Calculated properties

Compound  Symmetry  System  Theory  Remark  Cell volume per atom [Å^3/atom]  observed
Be2Cd3SSe4  Imm2  -  PET-MAD-S 1.6 (machine-learned potential)  -  22.9  -
monoclinic CaLaPd2As2  C2/m  -  DFT-HSE06  -  21.8  -
orthorhombic Ba2Ag2S3O  Fmmm  -  HSEsol  -  23.1  -
tetragonal TiNbAu  P4/nmm  under 4 GPa pressure  SCAN+rVV10  -  16.5  -
tetragonal TaNbCo6Al4  I4/mmm  -1.5% biaxial strain parallel to (001)  DFT-r2SCAN  -  11.9  -
trigonal MgCd3S3Se  P3m1  +1.2% biaxial strain parallel to (0001)  DFT-r2SCAN  -  25.9  -
Cd2HgZn3Se6  P3m1  -  DFT-r2SCAN  -  25.8  -
cubic CaYAgIn  F-43m  -  OFR2  -  25.0  -
zincblende magnesium selenide  -  -  DFT (LDA)  -  25.3  -
orthorhombic HfGeSi2O8  Immm  -  LAK  -  9.5  -
orthorhombic sulphur  Cmme  under 2 GPa pressure  PET-OMat-S+D3(BJ) (machine-learned potential)  doubtful: it relaxed to a cell whose proportions differ from the given one's by over 8%  20.6  S (Fddd) at ambient pressure: volume = 25.52 Å³/atom (diffraction)
cubic SrCaPtAu  F-43m  -  DFT-HSE06  -  24.6  -